Computed values

Q: What does DFT-PBEsol give for TiAlO3 in R3c (uniaxial strain ∥ [1-100]: +2%)?
A: The cell volume per atom is 9.5 Å³/atom.

Task: estimate the DFT-r2SCAN result for Al2AsSb in R3m (uniaxial strain ∥ [11-20]: +1%).
Answer: cell volume per atom 26.3 Å³/atom

Q: What does DFT-PBE give for GaIn5N6 in P3m1 (biaxially strained by +3% in the (11-20) plane)?
A: The cell volume per atom is 16.0 Å³/atom.

Q: What does PW91 give for Sr2ZrTiO6 in P4/mbm?
A: The cell volume per atom is 13.2 Å³/atom.

Task: estimate the PET-MAD-S 1.6 (machine-learned potential) result for hcp Au in P63/mmc (started as hcp).
Answer: cell volume per atom 17.9 Å³/atom
In the lab, it shows a volume of 17.77 Å³/atom (diffraction).

Task: estimate the DFT-PBE result for copper cobalt tin selenide in C2 (biaxially strained by +1% in the (001) plane).
Answer: cell volume per atom 23.4 Å³/atom
In experiments on unstrained Cu2CoSnSe4 (I-42m), the volume is 22.72 Å³/atom (diffraction).

Q: What does DFT-PBEsol give for Cd4Mn2S3Se3 in P3m1?
A: The cell volume per atom is 25.1 Å³/atom.

Q: What does DFT-r2SCAN give for W5Mo2C7 in Cm?
A: The cell volume per atom is 10.4 Å³/atom.

Task: estimate the PBE+D2 result for iron monoaluminide in Pm-3m (P = 7.5 GPa).
Answer: cell volume per atom 11.1 Å³/atom
In experiments on FeAl (Pm-3m) at ambient pressure, the volume is 12.32 Å³/atom (diffraction).

Task: estimate the DFT-PBE result for Sb2TiAlO6 in Pmm2 (at 7.5 GPa).
Answer: cell volume per atom 11.5 Å³/atom

Q: What does DFT-PBEsol give for Ge2SiN4 in Cc?
A: The cell volume per atom is 10.7 Å³/atom.

Q: What does rigid-ion Morse (force field) give for MgZr2O5 in Cmcm?
A: The cell volume per atom is 13.8 Å³/atom.

Q: What does DFT-r2SCAN give for SnGe3Si12 in R3m (-1.5% biaxial strain in the (0001) plane)?
A: The cell volume per atom is 20.9 Å³/atom.

Q: What does rSCAN give for PdIn in Pm-3m (P = 7.5 GPa)?
A: The cell volume per atom is 16.7 Å³/atom.

Task: estimate the SevenNet-l3i5 (machine-learned potential) result for strontium zirconate in Imma.
Answer: cell volume per atom 14.4 Å³/atom
Experiment gives SrZrO3 (Pnma) a volume of 13.79 Å³/atom (diffraction).

Task: estimate the DFT (LDA) result for sodium indium tungstate in P2/c (P2/c ordered phase, 100% dissimilar pairs).
Answer: cell volume per atom 11.8 Å³/atom
Experiment gives NaInW2O8 (P2/c) a volume of 12.27 Å³/atom (diffraction).

Q: What does DFT-PBEsol give for Ni2GeSi in P2_1 (biaxially strained by +2% in the (001) plane)?
A: The cell volume per atom is 12.1 Å³/atom.

Q: What does DFT-PBE give for In in Im-3m?
A: The cell volume per atom is 28.0 Å³/atom.
As measured, In (I4/mmm) has a volume of 26.02 Å³/atom (diffraction).

Task: estimate the DFT-PBE result for InCu7O4 in P2/m (-1.5% uniaxial strain along [001]).
Answer: cell volume per atom 14.7 Å³/atom

Task: estimate the AM05 result for HfRu2N3 in P-3m1.
Answer: cell volume per atom 9.9 Å³/atom

Q: What does DFT-PBEsol give for fcc copper?
A: The cell volume per atom is 11.4 Å³/atom.
Experiment gives it a volume of 11.81 Å³/atom (diffraction).

Task: estimate the DFT-PBE result for La2ScLuO6 in Pm (+0.5% uniaxial strain along [001]).
Answer: cell volume per atom 14.8 Å³/atom

Q: What does DFT-PBEsol give for CsScCl4 in P4_2/nmc (biaxially strained by -2% in the (001) plane)?
A: The cell volume per atom is 36.0 Å³/atom.

Task: estimate the EAM (force field) result for NiCuAl in F-43m.
Answer: cell volume per atom 15.5 Å³/atom

Task: estimate the GFN1-xTB (tight binding) result for δ-titanium nitride (uniaxial strain ∥ [001]: -3%).
Answer: cell volume per atom 9.1 Å³/atom
As measured, unstrained TiN (Fm-3m) has a volume of 9.49 Å³/atom (diffraction).

Q: What does DFT-PBEsol give for CdFeO2 in P4/mmm?
A: The cell volume per atom is 11.5 Å³/atom.

Task: estimate the DFT-PBE result for AgSn in R-3m.
Answer: cell volume per atom 22.9 Å³/atom

Q: What does vdW-DF give for InBN2 in P-6m2 (remark: doubtful: it relaxed to a cell whose proportions differ from the given one's by over 8%)?
A: The cell volume per atom is 16.5 Å³/atom.

Task: estimate the DFT-PBEsol result for NaSn2As2 in R-3m.
Answer: cell volume per atom 25.5 Å³/atom
In the lab, it shows a volume of 25.55 Å³/atom (diffraction).

Task: estimate the DFT-PBE result for WCoAl10 in R-3.
Answer: cell volume per atom 15.1 Å³/atom

Task: estimate the PBEsol+D3(BJ)-ATM result for AlCu in P-6m2 (biaxially strained by +0.8% in the (0001) plane).
Answer: cell volume per atom 12.9 Å³/atom
When unstrained AlCu (C2/m) is measured, the volume is 14.03 Å³/atom (diffraction).

Q: What does EAM (force field) give for Cu5Co3 in Im-3m?
A: The cell volume per atom is 12.0 Å³/atom.